DFT results

| crystal | space group | system | observed | functional | remark | ionization energy [eV] |
|---|---|---|---|---|---|---|
| 3R-WS2 | No. 160 | ultrathin sheet, 4L | WS2 (R3m): ionisation energy = 5.74 eV (film, 1 layer) | PBE+D3(BJ) | doubtful | 4.9 |
| Ge2Sb2Se5 | P-3m1 | sheet, 2 layers | - | rev-vdW-DF2 | - | 5.1 |